compound & space group & theory & remark & ΔH$_f$ [eV per atom] & lab value \\
\hline
Hf$_4$ZrBN$_4$ & No. 87 & r2SCAN & - & -1.79 & - \\
Ti4TaC5 & I4/m & LDA & doubtful: it includes the strain energy of another functional's geometry & -0.91 & - \\
HfZrTi$_2$C$_2$N$_2$ & No. 12 & PBEsol & - & -1.39 & - \\
CsClF$_2$ & No. 166 & RPA@r²SCAN & - & -1.74 & - \\
Mn$_3$FePd$_4$ & No. 123 & HSE06 & not the ground state; doubtful: it includes the strain energy of another functional's geometry & -0.53 & - \\
CaAg6Sb2 & P4/mmm & MACE-MPA-0 (machine-learned potential) & - & -0.17 & - \\
NbMo4PtAl2 & Pm & r2SCAN & - & -0.27 & - \\
RuCo$_4$Ag$_3$ & No. 47 & PBEsol & - & 0.48 & - \\
Cs3O4F & I4/mmm & SevenNet-0 (machine-learned potential) & - & -1.32 & - \\
KLaI$_4$ & No. 123 & LAK & - & -1.84 & - \\
SrAu$_2$SiS$_4$ & No. 23 & HSE06 & - & -0.89 & - \\
Sr2Cu2CoO2S2 & I4/mmm & MS0 & doubtful: it includes the strain energy of another functional's geometry & -1.45 & - \\
Pd$_9$AlSn$_2$ & No. 123 & PBEsol & - & -0.57 & - \\
WMoS$_2$Se$_2$ & No. 187 & rev-vdW-DF2 & - & -0.78 & - \\
Cu$_2$ZnGeTe$_4$ & No. 40 & SevenNet-l3i5 (machine-learned potential) & - & -0.16 & - \\
ordered Sn$_{0.1875}$Ge$_{0.75}$Si$_{0.0625}$ & No. 160 & PET-MAD-S 1.6 (machine-learned potential) & - & 0.05 & - \\
Ag$_3$SeH & No. 221 & r2SCAN & - & 0.10 & - \\
HfFeCd$_4$ & No. 216 & SevenNet-l3i5 (machine-learned potential) & not the ground state & 0.43 & - \\
Sc2ZrO & P63/mmc & OFR2 & - & -1.53 & - \\
CsHBr$_2$ & No. 140 & HSE06 & - & -1.18 & - \\
FeCu$_8$ & No. 139 & r2SCAN & doubtful: it includes the strain energy of another functional's geometry & 0.09 & - \\
FeRh$_4$ZnIn$_2$ & No. 123 & r2SCAN & - & -0.44 & - \\
MnCoIn & No. 107 & MACE-MPA-0 (machine-learned potential) & - & 0.06 & - \\
Ba$_4$N$_4$ClF & No. 5 & PBEsol & - & -1.50 & - \\
Y3O4Br & P4/mmm & BLYP & - & -3.45 & - \\
ScAgZrSe$_4$ & No. 74 & LAK & doubtful: it includes the strain energy of another functional's geometry & -1.37 & - \\
Sc$_3$SbTe$_2$ & No. 15 & vdW-DF2 & doubtful: it includes the strain energy of another functional's geometry & -0.97 & - \\
Zr5Zn4Al & P4/mmm & PBEsol & - & -0.32 & - \\
Sc$_4$Al$_3$N$_7$ & No. 160 & r2SCAN & - & -1.79 & - \\
Cu$_2$CaGeTe$_4$ & No. 82 & LDA & doubtful: it includes the strain energy of another functional's geometry & -0.21 & - \\
CsCl-type YAs & Pm-3m & HSE06 & doubtful: it includes the strain energy of another functional's geometry & -1.24 & YAs (Fm-3m): formation enthalpy = -324 kJ/mol (298 K, thermochemical tables) \\
Nb$_2$VSe$_4$Te$_2$ & No. 156 & rev-vdW-DF2 & - & -0.66 & - \\